Simulation summary

scheelite-type ScVO4 in I41/a by DFT (LDA) -> calculated electronic band gap 2.45 eV; vs experiment: ScVO4 (I41/amd): optical gap 3.49 eV (77 K, lowest band of the luminescence excitation spectrum)